First-principles data

## BaIrSiO6 in P312
LAK results
max. atomic spin moment ms: 1.698 μB

## ordered VI0.25Br1.75 in P3m1
HSE06+D3(BJ) results
remark: not the ground state
max. atomic spin moment ms: 2.696 μB

## BaSrLaRuO6 in R3, +1.5% uniaxial strain along [11-20]
rev-vdW-DF2 results
remark: not the ground state
max. atomic spin moment ms: 1.948 μB

## PtMnO3 in R-3
vdW-DF-cx results
max. atomic spin moment ms: 4.244 μB

## ReLi2Cl6 in R-3
r²SCAN+D3(BJ)+SOC results
max. atomic spin moment ms: 2.429 μB
largest single-atom μ_orb (magnitude): 0.037 μB

## OsRbF6 in R-3m, in the CsOsF6 lattice
HSE12 results
max. atomic spin moment ms: 1.753 μB

## CuSrO6I in P312
r²SCAN+D4 results
max. atomic spin moment ms: 1.020 μB

## FeVSb in P63/mmc
PBEsol+SOC results
remark: doubtful
max. atomic spin moment ms: 0.324 μB

## FeAlO3 in Amm2
DFT (r2SCAN) results
remark: not the ground state
max. atomic spin moment ms: 3.887 μB

## RuScSr2O6 in Fm-3m, in the Ba2ScRuO6 lattice
rSCAN results
max. atomic spin moment ms: 2.071 μB
measured: unstrained RuScSr2O6 (P21/c): ordered moment 1.97 μB (for Ru, 3 K, neutron powder diffraction)

## Fe2BiNbO6 in R3
optB86b-vdW+U results
max. atomic spin moment ms: 3.746 μB

## HfMnF6 in R-3, in the MnTiF6 lattice
DFT (r2SCAN) results
max. atomic spin moment ms: 4.421 μB

## Zn3MnTe4 in P-42m, -0.8% (110) biaxial strain
r²SCAN+rVV10 results
max. atomic spin moment ms: 4.497 μB

## Mo2BaO4 in Imma
BEEF-vdW results
max. atomic spin moment ms: 2.215 μB

## Ni2SiO4 in Fd-3m
DFT (LDA) results
max. atomic spin moment ms: 1.559 μB
measured: Ni2SiO4 (Pnma): ordered moment 2.03 μB (for Ni, 2 K, neutron powder diffraction)

## IrBaF6 in R-3m, -0.75% (11-20) biaxial strain
v2-sregTM results
max. atomic spin moment ms: 0.732 μB

## Na3VH6 in R-3, on the lattice of Na3CrH6
DFT (r2SCAN) results
max. atomic spin moment ms: 1.379 μB

## hexagonal FeInO3, pressure: 12 GPa
hybrid DFT (HSE06) results
remark: not the ground state
max. atomic spin moment ms: 4.088 μB

## CoLi2Sr2O2S2 in I4/mmm, uniaxial ε_[001] = +1.5%, ε⊥ = 0
hybrid DFT (HSE06) results
max. atomic spin moment ms: 2.430 μB

## Ga2NiS4 in C2/m
DFT (LDA) results
max. atomic spin moment ms: 0.877 μB

## GaMnInF6 in P312, +3% (0001) biaxial strain
hybrid DFT (HSE06) results
max. atomic spin moment ms: 4.509 μB
total energy per atom referenced to zero strain: 8.962 meV atom⁻¹
mean in-plane stress (negative in compression): 2.782 GPa

## Cr4MnCaSe8 in F-43m, [111] axis strained uniaxially by -0.5%
DFT (LDA) results
max. atomic spin moment ms: 4.648 μB

## CrK2H5 in P4/mmm
hybrid DFT (HSE06) results
max. atomic spin moment ms: 2.412 μB

## ZnMnIn2F6 in Fm-3m
r²SCAN+rVV10 results
max. atomic spin moment ms: 4.416 μB

## Ba2SrMn2O8 in R-3m, -0.75% biaxial strain in the (0001) plane
HSE12 results
max. atomic spin moment ms: 1.662 μB
total energy per atom referenced to zero strain: 0.717 meV atom⁻¹
mean in-plane stress (negative in compression): -1.033 GPa

## CrSbF6 in R-3, in the MoSbF6 lattice
PBEsol+SOC results
max. atomic spin moment ms: 2.809 μB
largest single-atom μ_orb (magnitude): 0.045 μB

## NaGdSe2 in R-3m, -2.4% biaxial strain in the (0001) plane, other dimensions held
DFT-PBEsol results
max. atomic spin moment ms: 6.936 μB
total energy per atom referenced to zero strain: 10.68 meV atom⁻¹
mean in-plane stress (negative in compression): -2.951 GPa

## OsFrF6 in R-3m, +2% (10-10) biaxial strain
DFT (LDA) results
max. atomic spin moment ms: 2.119 μB

## HfFeF6 in R-3m
MS-PBEl results
max. atomic spin moment ms: 3.743 μB

## CoCu2SiSe4 in I-42m
hybrid DFT (HSE06) results
remark: not the ground state
max. atomic spin moment ms: 2.598 μB

## VGeO4 in I-4, [001] axis strained uniaxially by -3%
DFT (r2SCAN) results
max. atomic spin moment ms: 0.797 μB
total energy per atom referenced to zero strain: 2.046 meV atom⁻¹
axial stress under uniaxial loading (tensile positive): -1.169 GPa

## NiMgO2 in I41/amd
OFR2 results
remark: not the ground state
max. atomic spin moment ms: 1.618 μB